First-principles data

| crystal | space group | system | experiment | method | remark | result |
|---|---|---|---|---|---|---|
| beta-zirconium nitride chloride | - | - | band gap 2.5 eV | SCAN | - | computed widest gap in the density of states around E_F 2.058 eV; computed E_LUMO − E_HOMO 2.058 eV |
| Cl3 Cr2 F3 | R3 | - | - | LDA+U | - | net magnetic moment μ 0.8 Bohr magnetons per atom |
| ordered Hf₀.₅Zr₀.₅SeTe | C2/m | 2D slab, layer number N = 1 | - | PBE+D3(BJ) | - | workfunction 4.9 eV |
| Li₂TiO₃ (lithium metatitanate) | C2/c | (010) surface plane, d_slab = 8.6 Å | - | revPBE | - | computed smallest direct gap 2.175 eV |
| N2 Nb1 Zr1 | P6̄m2 | (112̄0) surface plane, d_slab = 9.2 Å | - | PET-OMat-S (machine-learned potential) | - | surface energy per unit area 2.1 J/m^2 |
| In2Al5 | C2/m | (100) surface, 8.9 Å film | - | DFT (PBE) | - | workfunction 3.9 eV |
| Ag2 In3 | P3̄m1 | neutral Inᵢ, supercell of 30 atoms | - | DFT (PBE) | doubtful: the cells may differ in a second way, such as a distortion that only some of them made, so their differences needn't come from the stated change | electronic density of states near the Fermi level (within about 0.4 eV) 0.334 states/eV per atom |
| ordered HgSe₀.₅Te₀.₅ | P3m1 | Mn_Hg (next to 1 Se and 3 Te), 1/18 substitution | - | DFT (PBE) | doubtful: the moment doesn't fit the electron count, so bands are partly filled on this k-mesh | computed E_LUMO − E_HOMO 0.000 eV |
| Al9 Ba3 Sr2 | R3m | - | - | DFT (PBEsol) | doubtful: it includes the strain energy of another functional's geometry | heat of formation -0.2 eV atom⁻¹ |
| GeSb2SeTe3 | Cm | sheet, 2 layers | - | r2SCAN+rVV10 | doubtful: so small a gap may close between the k-points | computed band-gap energy 0.1 eV |
| Al1 In5 Pt3 | P3m1 | neutral V_Al, 36-atom supercell, elemental reference states | - | PET-MAD-S 1.6 (machine-learned potential) | - | E_form 1.9 eV |
| ordered W₀.₅Mo₀.₅S₁.₂₅Se₀.₇₅ | P3m1 | neutral V_W (site 1 of 2), 36-atom supercell, elemental reference states | - | PET-OMat-S+D3(BJ) (machine-learned potential) | - | E_form 5.8 eV |
| Heusler MnFe2Al | Fm-3m | Zn substituting for Fe, 1 in 16 | - | r2SCAN meta-GGA | not the ground state; doubtful | substitution energy E_sub -0.3 eV |
| Co1 Ni1 S2 | P3̄m1 | (101̄0) surface plane, d_slab = 11.6 Å | - | DFT-LDA | doubtful: it includes the strain energy of another functional's geometry | surface energy per unit area 0.8 J/m^2 |
| ordered In₀.₄Al₀.₆P₀.₄As₀.₆ | R3m | (112̄0) surface plane, d_slab = 4.1 Å | - | DFT (PBE) | - | ionisation energy 5.6 eV |
| tetragonal PTO | P4mm | - | static permittivity 190 (ceramic, bulk) | DFT (PBE) | - | ε_s 33 |
| C3 Hf1 N1 Zr3 | R3m | neutral Hf_Zr (site 1 of 3), supercell of 32 atoms | - | r2SCAN meta-GGA | - | electronic density of states near the Fermi level (within about 0.4 eV) 0.163 states/eV per atom |
| TiSi2 | - | (001) film, about 8 Å thick, with Ta for the outermost Ti | - | DFT (PBEsol) | - | electronic density of states near the Fermi level (within about 0.2 eV) 0.705 states/eV per atom |
| ordered InTe₀.₂₅Se₀.₅S₀.₂₅ | R3m | neutral Inᵢ, 32-atom supercell, elemental reference states | - | PBE+D3(BJ) | doubtful | E_form 1.4 eV |
| Li1 Pt2 | Fd3̄m | Mg_Li, 1/8 substitution | - | DFT-LDA | doubtful: it includes the strain energy of another functional's geometry | substitution energy E_sub -1.0 eV |
| CdBr2 | - | Au substituting for Cd in a sheet, 1 in 12 | - | HSE06 hybrid DFT | - | ionisation energy 7.1 eV |
| S1 Se1 Sn1 | P3m1 | 2D slab, layer number N = 1 | - | LAK | doubtful | electron affinity χ 5.2 eV |
| BiVO4 | Pbcn | - | - | HSE06 hybrid DFT | - | computed widest gap in the density of states around E_F 3.766 eV; computed E_LUMO − E_HOMO 3.766 eV |
| In1 O3 Sc1 | C2/m | (100) surface plane, d_slab = 11.5 Å | - | HSE06 hybrid DFT | - | electron affinity χ 3.6 eV |
| Cd3 Se2 Te1 | P6₃mc | (101̄0) surface plane, d_slab = 7.6 Å | - | r2SCAN meta-GGA | - | ionisation energy 5.6 eV |
| Fe₃C (iron carbide) | - | (100)-oriented film, about 8 Å thick, with osmium in place of the outermost iron | - | PW91 | - | electronic density of states near the Fermi level (within about 0.2 eV) 1.230 states/eV per atom |
| ordered Ga₀.₅Al₀.₅As | Cm | (010) surface plane, d_slab = 10.0 Å | - | r2SCAN meta-GGA | - | mean nearest-neighbor separation 2.431 Å; extent of the slab's atomic coordinates along the surface normal 8.407 Å; shortest interatomic distance 2.394 Å |
| C1 N1 Nb2 | Pmmn | (010) surface plane, d_slab = 4.4 Å | - | DFT (PBE) | doubtful | electronic density of states near the Fermi level (within about 0.2 eV) 0.673 states/eV per atom |
| Co1 Ni1 Si4 | Pmmn | (100) surface plane, d_slab = 7.5 Å | - | DFT (PBE) | doubtful: it includes the strain energy of another functional's geometry | surface energy per unit area 1.4 J/m^2 |
| Mo1 Ni4 | I4/m | - | - | DFT (PBE) | - | electronic density of states near the Fermi level (within about 0.2 eV) 1.066 states/eV per atom |
| ordered W₀.₅Mo₀.₅S₂ | P6̄m2 | Cl_S (next to 3 W), 1/16 substitution | undoped W0.5Mo0.5S2 (alloy, P63/mmc): band gap 1.4 eV (photoluminescence at ambient conditions) | HSE06 hybrid DFT | - | computed widest gap in the density of states around E_F 0.800 eV; computed E_LUMO − E_HOMO 0.000 eV |
| ordered InSe₀.₅S₀.₅ | - | neutral In_Se in a sheet, supercell of 36 atoms | - | HSEsol | doubtful: the k-mesh, or the interpolation on it, may be too coarse | computed widest gap in the density of states around E_F 0.539 eV; computed E_LUMO − E_HOMO 0.000 eV |